First-principles data

Within PBE+D3(BJ), CaGeF4 in P4/nmm (remark: doubtful) is found to have a directionally averaged hole effective mass (harmonic mean) of 4.243 m₀.
Within LDA, TiAl in P-6m2 (-3% (0001) biaxial strain) is found to have a DOS within ~0.2 eV of EF of 1.016 states/eV per atom, an avg. Fermi velocity vF of 3.386 10⁵ m/s and a direction-averaged in-plane stress σip (positive for tension) of -8.013 GPa.
ordered Ga2Sn0.5Si0.5O5 in Amm2 was studied in r2SCAN, where its heat of formation equals -2.1 eV atom⁻¹.
ordered HfSn0.5Si0.5O4 in Cmm2 was studied in MACE-MPA-0 (machine-learned potential), where its Voigt–Reuss–Hill shear modulus equals 106.3 GPa, its polycrystalline Young's modulus (Hill) equals 271.8 GPa, its ν (Hill average) equals 0.279, its longitudinal acoustic velocity (polycrystalline average) equals 6.713 km/s, its transverse elastic wave velocity in the polycrystal equals 3.718 km/s and its elastic-constant Debye temperature TD equals 548.4 K.
ordered LaRu3Si0.5Ge1.5 in P-6m2 was studied in PBEsol, where its lattice parameter a equals 5.612 Å, its c-axis lattice parameter equals 7.455 Å, its ρ equals 9.229 g/cm³, its mean NN distance equals 2.582 Å, its shortest La–neighbor distance in the first coordination shell equals 3.240 Å and its longest La–neighbour distance in the first coordination sphere equals 3.727 Å.
wurtzite AlSb was studied in LDA, where its ρ equals 4.345 g/cm³, its mean NN distance equals 2.640 Å, its lattice parameter a equals 4.303 Å, its c-axis lattice parameter equals 7.090 Å and its average distance from the Sb site to its 4 nearest neighbors equals 2.643 Å. Experimentally, AlSb (F-43m) has a density of 4.26 g/cm³ (300 K).
Within PBEsol, perovskite LaLuO3 (-0.8% (010) biaxial strain) is found to have a lattice parameter a of 5.932 Å, a length of lattice vector b of 8.399 Å, a c-axis lattice parameter of 5.737 Å, a ρ of 8.409 g/cm³, a mean NN distance of 2.223 Å and a shortest La–neighbor distance in the first coordination shell of 2.347 Å.
Within r2SCAN, CsKMgTe2 in P-4m2 is found to have a mean atomic volume of 42 A^3/atom.
PtNiTe2 in R3m was studied in PBE+D3(BJ), where its lattice parameter a equals 3.877 Å, its c-axis lattice parameter equals 18.96 Å, its ρ equals 10.27 g/cm³, its mean NN distance equals 2.538 Å, its shortest Te–neighbor distance in the first coordination shell equals 2.477 Å and its longest Te–neighbour distance in the first coordination sphere equals 2.610 Å.
AlB3N4 in Imm2 (at p = 1.5 GPa) was studied in LDA, where its electron band mass equals 0.56 m₀.
La2SSe2 in P-6m2 was studied in PBE+D4, where its bulk modulus B0 equals 51 GPa.
Zn2SiO4-II ([001] axis strained uniaxially by +1.2%) was studied in PBEsol, where its electron band mass equals 0.33 m₀.
Within PBEsol, AuScSe2 in P3m1 (+1.2% (11-20) biaxial strain) is found to have a lowest zone-center optical phonon frequency (negative if imaginary) of 63.95 cm-1.
Heusler MnCo2Si in Fm-3m was studied in LDA, where its net spin moment equals 1.2 Bohr magnetons per atom. Experimentally, MnCo2Si (Fm-3m) has a saturation moment per atom of 1.25 μB (L2_1 Heusler).
Within PBEsol, rutile-type ZrO2 in P42/mnm (-0.5% biaxial strain in the (001) plane) is found to have a mean atomic volume of 13 A^3/atom. Measurements on unstrained ZrO2 (P21/c) find a volume of 11.88 Å³/atom (diffraction).
Within PBEsol, Ga6InN7 in R-3m (at p = 6 GPa) is found to have a lattice parameter a of 3.003 Å, a c-axis lattice parameter of 51.66 Å, a ρ of 7.792 g/cm³, a mean NN distance of 2.114 Å and an average distance from the Ga site to its 6 nearest neighbors of 2.107 Å.
Ge2Si in I-4m2 (+2% biaxial strain in the (110) plane) was studied in PBEsol (remark: doubtful: the gap is so narrow that the bands may be crossed or inverted), where its calculated bandgap energy equals 0.1 eV.
VMnN in I-4m2 was studied in PBEsol (remark: doubtful: it includes the strain energy of another functional's geometry), where its heat of formation equals -0.7 eV atom⁻¹.
Within Stillinger-Weber (force field), ordered Zn0.5Hg0.5S0.5Se0.5 in Pmm2 is found to have a mean atomic volume of 24 A^3/atom.
Within PBEsol, MnFe2 in Fmmm is found to have a net spin moment of 1.6 Bohr magnetons per atom.
CsSnBr3 in Pm-3m (keeping the CsSnI3 lattice) was studied in LDA, where its ν (Hill average) equals 0.260, its longitudinal acoustic velocity (polycrystalline average) equals 2.406 km/s, its transverse elastic wave velocity in the polycrystal equals 1.369 km/s and its elastic-constant Debye temperature TD equals 128.7 K.
AuPSSe in R3m (at p = 3 GPa) was studied in PBEsol, where its lattice parameter a equals 3.518 Å, its c-axis lattice parameter equals 22.32 Å, its ρ equals 7.059 g/cm³, its mean NN distance equals 2.334 Å and its average distance from the P site to its 6 nearest neighbors equals 2.463 Å.
CoIr2NiSi4 in Pm (at p = 8 GPa) was studied in PBE, where its lattice parameter a equals 5.263 Å, its length of lattice vector b equals 3.255 Å, its c-axis lattice parameter equals 6.027 Å, its ρ equals 9.880 g/cm³, its mean NN distance equals 2.326 Å and its shortest Si–neighbor distance in the first coordination shell equals 2.289 Å.
beta-Li2SO4 in P21/c (-0.75% uniaxial strain along [010]) was studied in r²SCAN+D3(BJ), where its calculated bandgap energy equals 7.1 eV.